YAlN2 (space group P4/mmm) by PBE => calculated Eg^dir 0.503 eV
tetragonal ordered Ba0.5Ca0.5TiO3 (space group P4/mmm), +0.5% uniaxial strain along [110] by r²SCAN => calculated Eg^dir 2.460 eV
orthorhombic K2AuAs (space group Cmcm), +2% biaxial strain in the (001) plane by GLLB-SC => calculated Eg^dir 2.418 eV
trigonal ScGaAs2 (space group P3m1), at 4 GPa by SCAN => calculated Eg^dir 1.252 eV
trigonal Al3PAs2 (space group P3m1) by HSE06@PBE => calculated Eg^dir 2.908 eV
matlockite-type BaFI (space group P4/nmm) by LDA => calculated Eg^dir 3.660 eV
monoclinic ordered MoS1.5Se0.5 (space group C2/m), -0.8% biaxial strain in the (100) plane by LDA => calculated Eg^dir 1.347 eV
tetragonal LuNbO4 (space group P-4m2) by r2SCAN0 => calculated Eg^dir 4.547 eV
rhombohedral ordered Ga0.5Al1.5O3 (space group R-3), +2% biaxial strain in the (0001) plane by GW (G0W0@PBE) => calculated Eg^dir 6.398 eV; vs experiment: Ga0.5Al1.5O3 (alloy, R-3c): band gap 7.88 eV (film, XPS energy-loss onset)
1T-HfS2 (space group P-3m1), +2.25% shear strain between [1-100] and [0001] by rSCAN => calculated Eg^dir 2.085 eV
KLaSn2O6 (space group P4/mmm) by revPBE => calculated Eg^dir 0.991 eV
vacancy-ordered double perovskite Rb2PtCl6 by WC => calculated Eg^dir 1.819 eV
WZ GaAs, +3% biaxial strain in the (0001) plane by MS2 => calculated Eg^dir 0.440 eV; vs experiment: unstrained GaAs (F-43m): band gap 1.42 eV (300 K, bulk)
tetragonal ordered Zr0.5Ti0.5O2 (space group P-4m2) by HSEsol => calculated Eg^dir 3.907 eV; vs experiment: Zr0.5Ti0.5O2 (alloy, Pbcn): band gap 3.65 eV (diffuse reflectance at room temperature)
monoclinic HfSSe (space group P2/m), +0.5% uniaxial strain along [001] by GW (G0W0@LDA) => calculated Eg^dir 1.165 eV
HfZrO4 (space group Cmmm) by GW (G0W0@PBEsol) => calculated Eg^dir 5.246 eV
cubic OsGe (space group P2_13) by GW (G0W0@PBE) => calculated Eg^dir 0.699 eV
trigonal ordered In0.25Ga0.75Se0.625S0.375 (space group P3m1), at 0.5 GPa by PBE+D3 => calculated Eg^dir 0.814 eV
orthorhombic Ta2O5 (space group Cmmm), started as Cmmm by GLLB-SC => calculated Eg^dir 5.064 eV; vs experiment: Ta2O5 (Amm2): band gap 4.0 eV (powder, diffuse reflectance)
tetragonal Cu2PbGeS4 (space group I-4), -2.4% biaxial strain in the (001) plane by HSE06 => calculated Eg^dir 2.089 eV; vs experiment: unstrained Cu2PbGeS4 (P31): smallest direct gap 1.78 eV (powder, diffuse reflectance)
monoclinic ordered Hf0.5Zr0.5Cl4 (space group P2) by HSE06@PBE => calculated Eg^dir 5.260 eV
YSc6InN8 (space group Cmmm), +4.5% biaxial strain in the (001) plane, other dimensions held by PBE => calculated Eg^dir 0.410 eV
AlB2N3 (space group Amm2), at 4 GPa by SCAN => calculated Eg^dir 2.773 eV
tetragonal CaLa2Se4 (space group I-42d) by HSE06 => calculated Eg^dir 2.661 eV
La2ScAlO6 (space group P4/mmm), at 5 GPa by HSE03 => calculated Eg^dir 4.107 eV
SbNbC2, isolated sheet by LDA => calculated Eg^dir 1.653 eV
trigonal ZrSiC2 (space group P3m1) by r²SCAN => calculated Eg^dir 0.981 eV
CsPbBr3 (space group I4/mcm) by HSE06@PBE => calculated Eg^dir 2.258 eV
rhombohedral ordered LiTa0.5Nb0.5O3 (space group R3) by revPBE => calculated Eg^dir 3.502 eV
tetragonal HgInGaTe4 (space group I-4), +1.5% biaxial strain in the (001) plane by LDA => calculated Eg^dir 0.455 eV
2H-WSe2 (space group P63/mmc), +1.5% shear strain between [1-100] and [0001] by PBEsol => calculated Eg^dir 1.552 eV; vs experiment: unstrained WSe2 (2H, P63/mmc): smallest direct gap 1.73 eV
wurtzite AlAs (space group P63mc), +1.5% biaxial strain in the (0001) plane by GW (G0W0@PBE) => calculated Eg^dir 2.238 eV; vs experiment: unstrained AlAs (F-43m): smallest direct gap 3.1 eV (0 K, at zone centre)